## ScNi intermetallic in Pm$\bar{3}$m
AM05 results
volume: 15 Å³ per atom
experimental value: volume 15.94 Å³/atom (diffraction)

## Pb$_{2}$NbO$_{2}$(SeO$_{3}$)$_{2}$Cl in P2$_{1}$
hybrid DFT (HSE06) results
lattice constant a: 8.875 Å
lattice constant b: 5.448 Å
lattice constant c: 10.870 Å
cell angle β: 113.01 degrees